DFT results

formula & symmetry & system & functional & result & experimental value \\
\hline
rhombohedral CuNdO3 & No. 167 & - & r²SCAN & volume 11.2 Å³ per atom & - \\
C40 Si2Ta & No. 180 & - & r2SCAN+rVV10 & shear modulus 160 GPa; Young's modulus 378 GPa & shear modulus = 151 GPa (295 K, resonant ultrasound spectroscopy), Young's modulus = 359 GPa (295 K, resonant ultrasound spectroscopy) \\
Fe2P-type FeMnP & - & - & r²SCAN & shear modulus 111 GPa; Young's modulus 278 GPa & - \\
orthorhombic BeCdTe2 & No. 33 & neutral Cd vacancy & r2SCAN+rVV10 & change of the net moment by a vacancy 0.64 μB & - \\